DFT results

Pb_Ag in chalcopyrite-type FeAgS2 (1 in 16) was studied in r2SCAN+rVV10, where its calculated widest band gap in the vicinity of the Fermi level equals 0.700 eV and its calculated HOMO-LUMO gap equals 0.000 eV. Experimentally, FeAgS2 (I-42d) has a band gap of 0.88 eV (nanostructure, optical measurements on nanowire ensembles). Sc_Ag in orthorhombic AgNCO in Cmcm (12.5% Sc) was studied in LDA, where its calculated widest band gap in the vicinity of the Fermi level equals 0.869 eV and its calculated HOMO-LUMO gap equals 0.710 eV. Experiment gives undoped AgNCO (Cmcm) an optical gap of 4.0 eV (optical). Within HSE06, Bi substituting for Hg in HgZn2S3 in P21 (1 in 4) is found to have a calculated widest band gap in the vicinity of the Fermi level of 1.891 eV and a calculated HOMO-LUMO gap of 0.000 eV. Within optB88-vdW, trigonal CaH2O2 in P-3m1 is found to have a calculated widest band gap in the vicinity of the Fermi level of 4.382 eV and a calculated HOMO-LUMO gap of 4.382 eV. Within mBEEF, Zn_Cd in tetragonal CdCuAgSiSe4 in I-4 (1 in 4) is found to have a calculated widest band gap in the vicinity of the Fermi level of 0.807 eV and a calculated HOMO-LUMO gap of 0.807 eV. Within HSE06, tetragonal BiZnSrF in P4/nmm is found to have a calculated widest band gap in the vicinity of the Fermi level of 0.482 eV and a calculated HOMO-LUMO gap of 0.482 eV. Within GW (G0W0@r2SCAN), Bi_Y in fergusonite NbYO4 (1 in 4) is found to have a calculated widest band gap in the vicinity of the Fermi level of 4.612 eV and a calculated HOMO-LUMO gap of 4.612 eV. Experimentally, undoped NbYO4 (monoclinic fergusonite, C2/c) has a band gap of 4.56 eV (powder, 300 K, diffuse reflectance). Y_Sr in rhombohedral SrBa2B2O6 in R-3m (1 in 4) was studied in r2SCAN, where its calculated widest band gap in the vicinity of the Fermi level equals 4.079 eV and its calculated HOMO-LUMO gap equals 0.000 eV. S_Se (next to 4 La and 1 Se) in monoclinic LaSe2 in C2/m (1 in 16) was studied in HSE06, where its calculated widest band gap in the vicinity of the Fermi level equals 2.033 eV and its calculated HOMO-LUMO gap equals 2.033 eV. As measured, LaSe2 (P21/c) has a band gap of 1.06 eV (film, optical transmission). N substituting for O (site 1 of 3) in SrGa2O4 in Ama2 (1 in 24) was studied in PBEsol, where its calculated widest band gap in the vicinity of the Fermi level equals 1.947 eV and its calculated HOMO-LUMO gap equals 0.504 eV. Experiment gives undoped SrGa2O4 (phase not stated) an optical gap of 4.7 eV (optical absorption). Within GW (G0W0@r2SCAN), monoclinic Ca2GeS4 in P2_1 is found to have a calculated widest band gap in the vicinity of the Fermi level of 4.252 eV and a calculated HOMO-LUMO gap of 4.252 eV. Sb_Se (next to 3 Mg and 1 Zn) in orthorhombic Zn2CdMg2Se5 in Imm2 (2.86% Sb) was studied in RS-DDH (remark: doubtful), where its calculated widest band gap in the vicinity of the Fermi level equals 1.486 eV.